Calculations on hexagonal InFeO3 (at 9 GPa) with MACE-MPA-0 (machine-learned potential) (remark: not the ground state) yield a cell volume per atom of 12 A^3/atom. In the lab, InFeO3 (P63/mmc) at ambient pressure shows a volume of 11.67 Å³/atom (296 K, diffraction). Calculations on NbTaSi2C4 (P3m1, No. 156) (-0.8% uniaxial strain along [11-20]) with r²SCAN+SOC yield a cell volume per atom of 12 A^3/atom. Calculations on CaLu2Au3 (P4/mmm, No. 123) with rSCAN yield a cell volume per atom of 22 A^3/atom. Calculations on BeMgSn2P4 (I-42m, No. 121) with HSE06 yield a cell volume per atom of 22 A^3/atom. Calculations on GaB4P4Sb (I-4, No. 82) with rSCAN yield a cell volume per atom of 14 A^3/atom. Calculations on HfRhNiCu (Pmmm, No. 47) (-0.8% biaxial strain in the (001) plane) with GAM yield a cell volume per atom of 14 A^3/atom. With r2SCAN, we obtain for La2ScSn2 (Immm) a cell volume per atom of 31 A^3/atom. Calculations on Ba2IrNi (R3m) with vdW-DF2 yield a cell volume per atom of 37 A^3/atom. Calculations on GaAlO2 (R-3m, No. 166) (-2.4% uniaxial strain along [1-100]) with PBEsol yield a cell volume per atom of 10 A^3/atom. Calculations on BaRhSi2 (R-3m, No. 166) with SOGGA11 yield a cell volume per atom of 22 A^3/atom. Calculations on Sc5FeS6 (P-31m, No. 162) with PBEsol (remark: not the ground state) yield a cell volume per atom of 17 A^3/atom. Calculations on MgTaN2 (R-3m, No. 166) with HISS yield a cell volume per atom of 10 A^3/atom. With TPSS, we obtain for Rb2Mg2PSb (P4mm, No. 99) a cell volume per atom of 31 A^3/atom. Calculations on Y6TeS12 (R-3) with PET-OMat-S (machine-learned potential) yield a cell volume per atom of 24 A^3/atom. Calculations on SbSO (I4/mmm, No. 139) (-1% uniaxial strain along [110]) with HSE06 yield a cell volume per atom of 17 A^3/atom. With r²SCAN+D4, we obtain for In3Ga2P2Sb3 (R3m) (+0.5% uniaxial strain along [0001]) a cell volume per atom of 29 A^3/atom. Calculations on TaRhRuCu (F-43m, No. 216) with r2SCAN yield a cell volume per atom of 14 A^3/atom. With HSE06, we obtain for InGa4PAs4 (R3m, No. 160) (at 2 GPa) a cell volume per atom of 23 A^3/atom. With PET-OMat-S (machine-learned potential), we obtain for ZnGeP2 (P-4m2, No. 115) a cell volume per atom of 20 A^3/atom. When ZnGeP2 (I-42d) is measured, the volume is 20.05 Å³/atom (diffraction). With HSE06, we obtain for InTaO4 (Cmmm, No. 65) (+3% biaxial strain in the (001) plane) a cell volume per atom of 13 A^3/atom. In experiments on unstrained InTaO4 (P2/c), the volume is 11.98 Å³/atom (diffraction). With PET-OMat-S (machine-learned potential), we obtain for MoIr2Cu (P4/mmm) a cell volume per atom of 14 A^3/atom. With PBEsol, we obtain for RbKAuAs (P21/m, No. 11) (-1.5% biaxial strain in the (010) plane) a cell volume per atom of 30 A^3/atom. Calculations on AgPbSeF (P4/nmm, No. 129) with r2SCAN yield a cell volume per atom of 20 A^3/atom. With HSE06, we obtain for Mg6Hf2ZrIn3 (C2/m) (at 2 GPa) a cell volume per atom of 21 A^3/atom.